First-principles data

At the optB88-vdW level, Nb2ZnAl3 (P6_3/mmc, hexagonal) shows a calculated band gap of 0.00 eV.
At the HSE level, a (010) slab of CuAlSTe (Cc, monoclinic) (7.9 Å slab) shows a calculated band gap of 2.33 eV.
At the HSE level, a (110) slab of Ti3Nb2Ru5 (P4/mmm, tetragonal) (4.3 Å slab) shows a calculated band gap of 0.00 eV.
At the LDA level, vacancy-ordered double perovskite cesium hexachlorozirconate shows a calculated band gap of 3.54 eV. Experiment gives Cs2ZrCl6 (Fm-3m) an optical gap of 4.77 eV (nanostructure, UV-visible absorption onset).
According to r²SCAN+SOC, a (110) slab of Hf3RuZn2 (P4/mmm, tetragonal) (4.6 Å slab) has a calculated band gap of 0.00 eV.
At the HSE level, a (110) slab of monoclinic zirconium oxide (P2_1/c, monoclinic) (3.6 Å slab) shows a calculated band gap of 5.41 eV. Measurements on bulk ZrO2 (P21/c) find a band gap of 5.5 eV.
At the MS-PBEl level, a (11-20) slab of FePd3 (R-3m, rhombohedral) (8.2 Å slab) shows a calculated band gap of 0.00 eV. As measured, bulk FePd3 (Pm-3m) has a band gap of 0 eV (a metal, no gap).
At the r²SCAN+rVV10 level, the (001) surface of Rh2ZnIn5 (P42/m) (7.1 Å film) shows a calculated band gap of 0.00 eV.
At the HISS level, KO (dipotassium peroxide) (Cmce, orthorhombic) shows a calculated band gap of 4.85 eV.
According to GGA-PBEsol, Nb2MoW5 (Immm) has a calculated band gap of 0.00 eV.
At the HISS level, a (100) slab of PtNi6Zn2 (C2/m, monoclinic) (3.8 Å slab) shows a calculated band gap of 0.00 eV.
According to HSE12, a (11-20) slab of SrMnTeO6 (P312, trigonal) (5.1 Å slab) has a calculated band gap of 3.63 eV.
According to r²SCAN+SOC, a (010) slab of Y6Bi3TeSe2 (C2/m, monoclinic) (6.4 Å slab) has a calculated band gap of 0.00 eV.
According to vdW-DF-C09, the (100) surface of Ba2CdP2 (Cmc21) (8.9 Å film) has a calculated band gap of 0.78 eV.
At the HSE level, Ca2Pd3Sb2 (C2/m, monoclinic) shows a calculated band gap of 0.00 eV.
According to HISS+SOC, a (11-20) slab of Cd4HgS4Se (R3m, rhombohedral) (4.2 Å slab) has a calculated band gap of 3.11 eV.
At the r²SCAN level, CuRe2Co3Si3 (Amm2) shows a calculated band gap of 0.00 eV.
According to HISS, an isolated sheet of BSe (boron monoselenide) (R3m, rhombohedral) (layer count 4) has a calculated band gap of 3.41 eV.
At the r²SCAN-L level, a (100) slab of ScNi2Al2 (P4/nmm, tetragonal) (7.6 Å slab) shows a calculated band gap of 0.00 eV.
At the r²SCAN level, a sheet of Ga3TeSeS (Cm) (2 layers) shows a calculated band gap of 1.60 eV.
At the HISS level, CsSrBiBr6 (P312, trigonal) shows a calculated band gap of 4.81 eV.
At the HISS+SOC level, the (110) surface of CsBr2 (I4/mmm) (6.9 Å film) shows a calculated band gap of 3.64 eV.
At the GGA-PBEsol level, W2Mo13 (P-1, triclinic) shows a calculated band gap of 0.00 eV.
At the HSE level, BaSrSn2N4 (I-4, tetragonal) shows a calculated band gap of 2.37 eV.